Calculated properties

La₃CuGeSe₇ (P6₃, #173); r2SCAN+rVV10; volume 25.5 Å³ per atom; vs measured: volume = 25.46 Å³/atom (diffraction)